Benchmark for L21 Rh2MnSn

Lattice constant a
- calculated, DFT (PBE): 6.292 Å
- calculated, SCAN: 6.235 Å
- calculated, HSE06+D3: 6.177 Å
- calculated, r2SCAN0: 6.235 Å
- calculated, r2SCAN meta-GGA: 6.253 Å
- calculated, B3LYP: 6.349 Å
- calculated, r2SCAN+D3: 6.224 Å
- calculated, r2SCAN+rVV10: 6.23 Å
- calculated, HSEsol: 6.202 Å
- calculated, LAK: 6.365 Å
- calculated, DFT (PBEsol): 6.205 Å
- calculated, HSE06 hybrid DFT: 6.258 Å
- calculated, r2SCANh: 6.247 Å
- calculated, PBE0: 6.259 Å
- measured: 6.252 Å (L21, 298 K)
- measured: 6.242 Å (L2_1 Heusler, 293 K)

Net moment
- calculated, WC: 1.18 μB/atom
- calculated, SCAN: 1.258 μB/atom
- calculated, DFT-LDA: 1.143 μB/atom
- calculated, RPBE: 1.184 μB/atom
- calculated, DFT (PBEsol): 1.17 μB/atom
- calculated, r2SCAN meta-GGA: 1.26 μB/atom
- calculated, optPBE-vdW: 1.178 μB/atom
- calculated, DFT (PBE): 1.19 μB/atom
- calculated, HSE06 hybrid DFT: 1.284 μB/atom
- calculated, r2SCAN0: 1.285 μB/atom
- calculated, r2SCAN+D3: 1.255 μB/atom
- calculated, LAK: 1.262 μB/atom
- calculated, PBE0: 1.285 μB/atom
- calculated, revPBE+SOC: 1.177 μB/atom
- measured: 0.775 μB (saturation moment per atom, Heusler, 5 K)

Volume
- calculated, HSE06 hybrid DFT: 15.32 Å³/atom
- calculated, rVV10: 15.8 Å³/atom
- calculated, DFT (PBE): 15.57 Å³/atom
- calculated, DFT (PBEsol): 14.93 Å³/atom
- calculated, PET-OMat (a learned potential that was trained on PBE), at its own relaxed structure and not DFT's: 15.57 Å³/atom
- calculated, revPBE: 15.77 Å³/atom
- calculated, rev-vdW-DF2: 15.2 Å³/atom
- calculated, r2SCAN meta-GGA: 15.28 Å³/atom
- calculated, PBE0: 15.32 Å³/atom
- calculated, TPSS: 15.21 Å³/atom
- calculated, DFT-LDA: 14.41 Å³/atom
- calculated, vdW-DF2: 16.83 Å³/atom
- calculated, PW91: 15.65 Å³/atom
- calculated, PET-OMat-S (machine-learned potential): 15.57 Å³/atom
- measured: 15.27 Å³/atom (diffraction)
- measured: 15.20 Å³/atom (diffraction)